Crystal	Space group	System	Method	Remark	Result	expt.
Pd2ZnIn2	P4/mbm	-	optPBE-vdW	doubtful: it includes the strain energy of another functional's geometry	formation energy -0.36 eV/atom	-
trigonal PdAu$_{3}$Sn$_{6}$	P3m1	-	PET-OMat-S (machine-learned potential)	-	lowest optical phonon at the zone centre (negative if imaginary) 21.93 cm⁻¹	-
rhombohedral In$_{2}$GaN$_{3}$	R3	neutral indium-site vacancy (V$_{\mathrm{In}}$) (site 1 of 2), 24-atom cell	r2SCAN-L	-	net spin moment of the cell 3 μB; largest spin moment on one atom 0.512 μB	-
tetragonal Zr$_{2}$Pd$_{2}$AlSb	I$\bar{4}$2d	-	r²SCAN	-	formation energy -0.86 eV/atom	-
monoclinic Au$_{4}$In$_{3}$Sn$_{3}$Sb$_{2}$	Cm	-	r²SCAN	-	lattice constant a 8.322 Å; lattice constant b 4.579 Å; lattice constant c 16.11 Å	-
tetragonal SrAu$_{5}$Zn	I$\bar{4}$m2	(100) face, 3.6 Å film	r2SCAN+SOC	-	density of states within about 0.2 eV of the Fermi level 0.353 states/eV per atom	-
tetragonal Au$_{2}$Ag$_{2}$SnBi	I4mm	(100) face, 8.3 Å film	r2SCAN+SOC	-	work function 4.28 eV	-
orthorhombic ordered PbTe$_{0.5}$Se$_{0.5}$	Pmmm	-	r²SCAN	-	formation energy -0.58 eV/atom	-
rhombohedral Sc$_{4}$RuZnGa$_{2}$	R$\bar{3}$m	-	PBEsol	-	formation energy -0.60 eV/atom	-
MAX-phase Mo$_{2}$GaC	-	lithium dopant on a molybdenum site (Li$_{\mathrm{Mo}}$), 1 in 16	r2SCAN+rVV10	-	substitution energy -0.30 eV	-
hexagonal Zr$_{2}$N$_{2}$Te	P6$_{3}$/mmc	(11$\bar{2}$0) face, 5.5 Å film	HSE06	-	calculated smallest direct gap 1.417 eV	-
monoclinic Sc$_{2}$Pd$_{2}$Ge	C2/c	(100) face, 8.5 Å film	HSE06	-	density of states within about 0.2 eV of the Fermi level 0.454 states/eV per atom	-
Ti$_{5}$WRu$_{6}$	-	(001)-oriented slab, about 13 Å thick ({110} on the underlying cubic axes)	optB88-vdW	-	work function 4.29 eV	-
tetragonal HfTaSi	P4/nmm	-	r2SCAN+SOC	-	volume 17.7 Å³/atom	-
vacancy-ordered double perovskite Rb$_{2}$SnCl$_{6}$	-	-	HSE06	-	volume 30.6 Å³/atom	volume = 28.94 Å³/atom (diffraction)
rhombohedral Sc$_{4}$PtNi$_{2}$Au	R$\bar{3}$m	(10$\bar{1}$0) face, 5.3 Å film	r2SCAN+rVV10	-	work function 3.46 eV	-
trigonal YAlSi	P31m	neutral boron in an interstitial position (B$_{\mathrm{i}}$), 27-atom cell, from the pure elements	r²SCAN	-	formation energy 0.53 eV	-
tetragonal TaPt$_{6}$Ga	P4/mmm	neutral platinum-site vacancy (V$_{\mathrm{Pt}}$) (next to 4 Ga and 8 Pt), 32-atom cell, from the pure elements	r²SCAN	-	formation energy 1.21 eV	-
Ba2Nb5O9	P4/mmm	-	PBEsol	-	density of states within about 0.4 eV of the Fermi level 0.201 states/eV per atom	-
Rb2AgNbSe4	Fddd	(100) surface, 7.5 Å film	PBEsol	-	mean distance to the nearest neighbour 2.669 Å; distance between the film's outermost nuclei 6.970 Å; shortest distance between two atoms 2.332 Å	-
monoclinic Pd$_{7}$Cu$_{3}$	C2/m	neutral palladium-site vacancy (V$_{\mathrm{Pd}}$) (site 1 of 4), 30-atom cell, Pd-rich	PBEsol	-	formation energy 1.44 eV	-
cubic MgRuCoGe	F$\bar{4}$3m	-	SevenNet-l3i5 (machine-learned potential)	-	bulk modulus 182 GPa	-
rhombohedral Ga$_{2}$Al$_{2}$BAs$_{5}$	R3m	(11$\bar{2}$0) face, 5.8 Å film	r²SCAN	-	electron affinity 4.68 eV	-
hexagonal Mg$_{9}$Si$_{5}$	P6$_{3}$/m	tin dopant on a magnesium site (Sn$_{\mathrm{Mg}}$) (4-fold site), 1 in 18	r2SCAN+rVV10	-	density of states within about 0.4 eV of the Fermi level 0.184 states/eV per atom	-